First-principles data

[PBE+U] potassium sodium manganese oxide K2Na6Mn5O10 (Cm): formation enthalpy = -1.70 eV per atom
[AM05] TlGaSeTe (C2) (remark: doubtful: it includes the strain energy of another functional's geometry): formation enthalpy = -0.27 eV per atom
[DFT (PBE)] hafnium ruthenium niobium nitride Hf2RuNb2N5 (R3m) (remark: doubtful: it includes the strain energy of another functional's geometry): formation enthalpy = -0.97 eV per atom
[r2SCAN meta-GGA] NiZr intermetallic (Pm-3m): formation enthalpy = -0.33 eV per atom [experiment: NiZr (Cmcm): formation enthalpy = -101 kJ/mol (give or take 0.016, by direct synthesis calorimetry)]
[RPBE] Au2AgSn2 intermetallic (P3m1): formation enthalpy = -0.08 eV per atom
[DFT (PBE)] In4AlAs2Sb3 (R3m): formation enthalpy = -0.16 eV per atom
[DFT-LDA] HfTaSi2 (P4/mmm): formation enthalpy = -0.33 eV per atom
[DFT (PBE)] MgGa2O4 (I4/mmm): formation enthalpy = -1.25 eV per atom
[DFT (PBEsol)] vanadium indium carbide V4InC3 (P63/mmc): formation enthalpy = -0.52 eV per atom
[PET-OMAD-S (machine-learned potential)] ScTaMgAs (Pmmn): formation enthalpy = -0.13 eV per atom
[PET-OMat-S (machine-learned potential)] GaSc2BN4 (P3m1): formation enthalpy = -0.86 eV per atom
[PBE+U] barium nickel gallium fluoride BaNiGaF7 (C2/c): formation enthalpy = -3.13 eV per atom